With SevenNet-l3i5 (machine-learned potential), we obtain for TiMo6 (Fmmm, orthorhombic) ((010) plane strained biaxially by -0.8%) a volume of 15.9 Å³/atom.
With r2SCAN+D4+SOC, we obtain for InGaSSe (P-6m2) a volume of 25.7 Å³/atom.
With DFT-PBE, we obtain for delta-hafnium nitride a volume of 11.8 Å³/atom. Measurements on it find a volume of 11.53 Å³/atom (diffraction).
With PET-OMat-S (machine-learned potential), we obtain for InGaN2 (R3m, rhombohedral) (P = 1 GPa) a volume of 13.8 Å³/atom.
Calculations on CdHg5Te6 (P1, triclinic) with DFT-PBEsol yield a volume of 30.0 Å³/atom.
With DFT-PBEsol, we obtain for CoPt2Ni (Cmmm) (-0.75% biaxial strain in the (100) plane) (remark: not the ground state) a volume of 12.8 Å³/atom.
With DFT (LDA), we obtain for LiScBi2O7 (C2) a volume of 13.2 Å³/atom.
With rSCAN, we obtain for CaPd2As2 (I4/mmm, tetragonal) ((001) plane strained biaxially by -1.5%) a volume of 18.7 Å³/atom.
Calculations on InGa3P4 (R3m, rhombohedral) ((0001) plane strained biaxially by +3%) with DFT-PBEsol yield a volume of 22.3 Å³/atom.
With DFT-r2SCAN, we obtain for SnHfO2S (P4/mmm, tetragonal) (P = 6 GPa) a volume of 16.4 Å³/atom.
With r2SCAN+D3(BJ), we obtain for tetragonal bismuth oxyiodide (P4/nmm, tetragonal) ((001) plane strained biaxially by +1.6%) a volume of 24.9 Å³/atom. In experiments on unstrained BiOI (P4/nmm), the volume is 24.34 Å³/atom (295 K, diffraction).
Calculations on RhCo4Ag (P-6, hexagonal) with DFT-PBE yield a volume of 12.7 Å³/atom.
Calculations on VW2 (Fmmm, orthorhombic) ((001) plane strained biaxially by +1.6%) with MACE-MPA-0 (machine-learned potential) yield a volume of 15.6 Å³/atom.
With SevenNet-0 (machine-learned potential), we obtain for Ti2Si3C5 (P3m1, trigonal) (P = 10 GPa) a volume of 11.0 Å³/atom.
Calculations on SnGe3SSe3 (Pm, monoclinic) with DFT (LDA) yield a volume of 22.5 Å³/atom.
With rVV10, we obtain for CsCl-type RuSi (Pm-3m) a volume of 12.9 Å³/atom.